First-principles data

| crystal | space group | system | method | remark | result | observed |
|---|---|---|---|---|---|---|
| V6ReMn | Cmmm | - | r²SCAN | - | crystal density 8.730 g/cm3; average nearest-neighbor distance 2.541 Å; cell length a 5.891 Å; unit-cell edge length b 11.96 Å; unit cell dimension c 2.952 Å; average Re-site bond length (8 nearest neighbors) 2.572 Å | - |
| Nb₈Au | I4/mmm | under biaxial strain of +1% in the (001) plane | HSE | - | calculated bandgap energy 0.00 eV | - |
| C₁₂H₁₄N₄O₆Zn | P1̄ | under 2 GPa | rVV10 | doubtful | directional harmonic mean hole mass ⟨1/mh*⟩⁻¹ 2.652 m_e | - |
| L12 TiPt₃ | - | under uniaxial strain of -0.5% in the [001] direction | TPSS | doubtful | density of electronic states g(E) within roughly 0.2 eV on either side of the Fermi level 0.474 states/eV per atom | - |
| RuBi₂O₆ | C2/m | - | SevenNet-0 (machine-learned potential) | without LO-TO splitting | highest Γ-point phonon frequency 613 cm⁻¹ | - |
| Ni₅GaP | P4/mmm | - | r²SCAN+rVV10 | - | formation energy per atom -0.46 eV atom⁻¹ | - |
| Sb₄Se₃ | R3̄m | under biaxial strain of +1.5% in the (0001) plane | HSE06+D3(BJ) | doubtful: the gap is so narrow that the bands may be crossed or inverted | calculated lowest direct band-gap energy E_dir 0.098 eV | - |
| CoPd₃ | P4/nmm | - | SevenNet-0 (machine-learned potential) | - | formation energy per atom 0.02 eV atom⁻¹ | - |
| V₃Mo₃RhGa | R3 | - | PET-OMat-S (machine-learned potential) | - | volume per atom 14.5 Å³/atom | - |
| YAuTe₂ | P3̄m1 | - | r²SCAN | - | crystal density 7.948 g/cm3; average nearest-neighbor distance 3.025 Å; cell length a 4.377 Å; unit cell dimension c 6.815 Å; average Au-site bond length (6 nearest neighbors) 3.003 Å | - |
| CoCu₅ | P4/mmm | - | MACE-MPA-0 (machine-learned potential) | without LO-TO splitting | highest Γ-point phonon frequency 231 cm⁻¹ | - |
| C10H8N2Se2 | P21/c | on the lattice of C10H8N2S2 | DD-r²SCANH | - | calculated lowest direct band-gap energy E_dir 4.452 eV | - |
| alpha-PbO2-type SnO2 | Pbcn | - | HSE | - | volume per atom 11.8 Å³/atom | SnO2 (P42/mnm): volume = 11.97 Å³/atom (diffraction) |
| RbTiBr₃ | P6₃/mmc | - | GGA-PBEsol | - | magnetic moment 0.28 Bohr magnetons per atom | - |
| C3H9BrSn | P21/m | - | HSE06+D3 | - | calculated bandgap energy 5.69 eV | - |
| Ta₃CdN | Cmcm | - | HSE | doubtful: it includes the strain energy of another functional's geometry | formation energy per atom -0.43 eV atom⁻¹ | - |
| MgMnCu₄Cd₂ | P4/mmm | - | r²SCAN | - | optical reflectivity at a wavelength of 589 nm 77.18 %; RI at 589 nm 1.265; optical constant k at λ = 589 nm 4.127; RI at 193 nm 0.800; optical constant k at λ = 193 nm 1.705 | - |
| SrCuAsF | P4/nmm | - | PET-MAD-S 1.6 (machine-learned potential) | - | volume per atom 18.2 Å³/atom | - |
| In₆GaAs₂Sb₅ | R3m | - | MACE-MPA-0 (machine-learned potential) | - | elastic modulus C44 15.46 GPa; Hill-averaged Poisson ratio 0.314; Vickers hardness HV from an empirical formula 2.787 GPa; longitudinal sound speed in the polycrystalline material 3.557 km/s; polycrystalline transverse sound velocity 1.852 km/s; Debye temperature from elastic constants 191.5 K | - |
| ZrTi₃Co₂Si₂ | Pm | - | r²SCAN | - | formation energy per atom -0.56 eV atom⁻¹ | - |
| CaInF6 | Fm-3m | +1.5% biaxial strain in the (001) plane | GGA-PBEsol | - | volume per atom 20.4 Å³/atom | - |
| Sc4IrCo | P4/mmm | - | optPBE-vdW | - | spin polarization around the Fermi energy 9.35 %; maximum site-projected spin moment 0.760 μ_B | - |
| CrPt₅P | P4/mmm | alternating spin-up and spin-down (001) planes | DFT-LDA | - | density of electronic states g(E) within roughly 0.4 eV on either side of the Fermi level 0.798 states/eV per atom; maximum site-projected spin moment 2.876 μ_B | - |
| CaSiF₆ | R3̄ | - | HSE | doubtful: it relaxed to a cell whose proportions differ from the given one's by over 8% | volume per atom 14.9 Å³/atom | - |